[DFT-r2SCAN] LaCuO₃ (space group Pbcm) (remark: without LO-TO splitting): highest zone-center phonon frequency = 675 cm-1
[r2SCAN+rVV10] alpha-nitrogen (N) (remark: without LO-TO splitting): highest zone-center phonon frequency = 2414 cm-1; vs measured: highest zone-centre phonon 2328 cm⁻¹ (Raman)
[DFT-r2SCAN] Pt₅InSi (space group P4/mmm) (remark: without LO-TO splitting): highest zone-center phonon frequency = 366 cm-1
[DFT-r2SCAN] RbNi(CN)₂Br (space group I4/mmm) (remark: has imaginary modes; without LO-TO splitting): highest zone-center phonon frequency = 2232 cm-1
[r2SCAN+U] Sr2CoO3Cl (space group P21/m) (remark: without LO-TO splitting): highest zone-center phonon frequency = 620 cm-1
[DFT-r2SCAN] Ba₃Co(CN)₃ (space group P6₃/m) (remark: without LO-TO splitting): highest zone-center phonon frequency = 1755 cm-1; vs measured: highest zone-centre phonon 1696 cm⁻¹ (Raman)
[DFT-r2SCAN] W₅N₆ (space group P6₃/mcm) (remark: without LO-TO splitting): highest zone-center phonon frequency = 713 cm-1
[DFT-r2SCAN] ScRh₃C (space group Pm3̄m) (remark: without LO-TO splitting): highest zone-center phonon frequency = 392 cm-1
[r2SCAN+rVV10] Ge4Te3Se (space group R3m) (remark: without LO-TO splitting): highest zone-center phonon frequency = 177 cm-1
[DFT-r2SCAN] glaserite-type Rb₃LuV₂O₈ (remark: has imaginary modes; without LO-TO splitting): highest zone-center phonon frequency = 957 cm-1
[DFT-r2SCAN] yttrium(II) oxide (space group R3̄m) (remark: without LO-TO splitting): highest zone-center phonon frequency = 598 cm-1
[DFT-r2SCAN] L10 FePt (space group P4/mmm) (remark: without LO-TO splitting): highest zone-center phonon frequency = 239 cm-1
[r2SCAN+rVV10] lithium tetraiodozincate (space group Pnma) (remark: without LO-TO splitting): highest zone-center phonon frequency = 274 cm-1
[r2SCAN+rVV10] Bi₄GeSe₇ (space group P3̄m1) (remark: has imaginary modes; without LO-TO splitting): highest zone-center phonon frequency = 186 cm-1
[DFT-r2SCAN] FeNi₃ (space group P6₃/mmc) (remark: without LO-TO splitting): highest zone-center phonon frequency = 302 cm-1
[DFT-r2SCAN] GaRuF₆ (space group R3̄) (remark: without LO-TO splitting): highest zone-center phonon frequency = 633 cm-1